{"compound": "KNaN2Cl", "space_group": "C2/m", "method": "r2SCAN meta-GGA", "electronic density of states near the Fermi level (within about 0.4 eV) [states/eV per atom]": 0.446, "highest Gamma-point phonon wavenumber of the calculated cell [1/cm]": 1912, "energy relative to the composition-weighted average of K2N2Cl and Na2N2Cl in their C2/m forms [meV per atom]": 19.86}
{"compound": "Zr8HfTiGa2", "space_group": "I4/mmm", "method": "r²SCAN+rVV10+SOC", "electronic density of states near the Fermi level (within about 0.4 eV) [states/eV per atom]": 1.124}
{"compound": "Pb3Si2", "space_group": "R-3m", "system": "at the lattice parameters of Sn3Si2", "method": "PET-OMat-S (machine-learned potential)", "remark": "without LO-TO splitting", "maximum zone-center phonon frequency (no LO-TO splitting) [1/cm]": 463}
{"compound": "ZrS", "space_group": "P4/nmm", "system": "ε_biax = -0.8% in the (110) plane", "method": "rSCAN", "electronic density of states near the Fermi level (within about 0.2 eV) [states/eV per atom]": 0.647, "elastic strain energy [meV per atom]": 2.397, "average in-plane stress (tensile positive) [GPa]": -2.594}
{"compound": "MgLa2O4", "space_group": "Imma", "method": "DFT (PBEsol)", "calculated VBM–CBM gap [eV]": 3.12}
{"compound": "TiNb3Si8", "space_group": "Cm", "method": "vdW-DF", "remark": "doubtful: it includes the strain energy of another functional's geometry", "energy relative to the composition-weighted average of NbSi2 and TiSi2 in their Cmcm forms [meV per atom]": 1.898}
{"compound": "Ti2W2CN3", "space_group": "Pmm2", "method": "HSE03", "electronic density of states near the Fermi level (within about 0.2 eV) [states/eV per atom]": 0.189}
{"compound": "CsPSSe2", "space_group": "Immm", "system": "+1.6% uniaxial strain along [100]", "method": "DFT (PBEsol)", "elastic strain energy [meV per atom]": 0.651, "uniaxial stress σ (positive in tension) [GPa]": 0.399}
{"compound": "Rb2SrSnS4", "space_group": "I-42m", "method": "LDA+SOC", "remark": "doubtful", "hole eff. mass (directional harmonic avg.) [m₀]": 0.854}
{"compound": "K2CaI4", "space_group": "C2/m", "method": "GW (G₀W₀@r²SCAN)", "calculated VBM–CBM gap [eV]": 6.35}
{"compound": "TiMnMo", "space_group": "Imma", "method": "DFT (PBEsol)", "longitudinal sound speed in the polycrystalline material [km s⁻¹]": 6.014, "vt (polycrystal) [km s⁻¹]": 2.705, "elastic Debye temperature θD [K]": 373.8}
{"compound": "Ta4Re", "space_group": "R-3m", "method": "r2SCAN meta-GGA", "frequency of the lowest Γ-point optical mode (negative values denote imaginary frequencies) [1/cm]": 141.2}
{"compound": "Rh2Ni3", "space_group": "Immm", "system": "ε_biax = -0.5% in the (100) plane", "method": "DFT-LDA", "electronic density of states near the Fermi level (within about 0.2 eV) [states/eV per atom]": 2.080, "largest single-site spin moment (m_max) [μB]": 0.000}
{"compound": "Mg2CdO3", "space_group": "P-3m1", "system": "ε_biax = -0.8% in the (10-10) plane", "method": "r2SCAN meta-GGA", "elastic strain energy [meV per atom]": 1.562, "average in-plane stress (tensile positive) [GPa]": -2.741}
{"compound": "Cs2KIrO6", "space_group": "Fm-3m", "method": "MACE-MPA-0+D3(BJ) (machine-learned potential)", "bulk modulus B0 [GPa]": 46}
{"compound": "Ge3Si7", "space_group": "Imm2", "method": "DFT (PBEsol)", "remark": "without LO-TO splitting", "maximum zone-center phonon frequency (no LO-TO splitting) [1/cm]": 492, "experimental value": "Ge3Si7 (alloy, Fd-3m): highest zone-centre phonon = 499 cm⁻¹ (film, Raman)"}
{"compound": "wurtzite CdS", "space_group": "P63mc", "system": "-2% uniaxial strain along [0001]", "method": "SCAN", "elastic strain energy [meV per atom]": 2.118, "uniaxial stress σ (positive in tension) [GPa]": -1.283}
{"compound": "CdZn4S4Te", "space_group": "R3m", "method": "HSE06 hybrid DFT", "calculated VBM–CBM gap [eV]": 1.10}
{"compound": "KNO3", "space_group": "R3m", "method": "r²SCAN+D3(BJ)", "hole eff. mass (directional harmonic avg.) [m₀]": 3.356}
{"compound": "Pt4Ta3Nb", "space_group": "I4/mmm", "method": "PET-MAD-S 1.6 (machine-learned potential)", "C44 [GPa]": 130.5, "VRH Poisson's ratio": 0.286, "longitudinal sound speed in the polycrystalline material [km s⁻¹]": 4.596, "vt (polycrystal) [km s⁻¹]": 2.517, "elastic Debye temperature θD [K]": 330.4}
{"compound": "In3AlP3Sb", "space_group": "Pmm2", "system": "ε_biax = +1% in the (100) plane", "method": "HSE06 hybrid DFT", "frequency of the lowest Γ-point optical mode (negative values denote imaginary frequencies) [1/cm]": 64.46}
{"compound": "Y5Sc3O4", "space_group": "C2", "method": "HSE12", "average volume per atom [Å³/atom]": 18.4}
{"compound": "Zn6SnO8", "space_group": "Fm-3m", "method": "r2SCAN meta-GGA", "frequency of the lowest Γ-point optical mode (negative values denote imaginary frequencies) [1/cm]": 60.93, "average lattice thermal conductivity at 300 K [W/(m K)]": 2.829, "average lattice thermal conductivity of the isotopically pure crystal at 300 K [W/(m K)]": 2.840}
{"compound": "ZnInAlSeS3", "space_group": "P1", "method": "DFT (PBEsol)", "shear modulus (VRH average) [GPa]": 22.92, "E_Hill [GPa]": 57.91, "highest Gamma-point phonon wavenumber of the calculated cell [1/cm]": 436.0, "energy relative to the composition-weighted average of ZnInAlS4 and ZnInAlSe4 in their I-4 forms [meV per atom]": 2.547, "VRH Poisson's ratio": 0.264, "longitudinal sound speed in the polycrystalline material [km s⁻¹]": 4.243}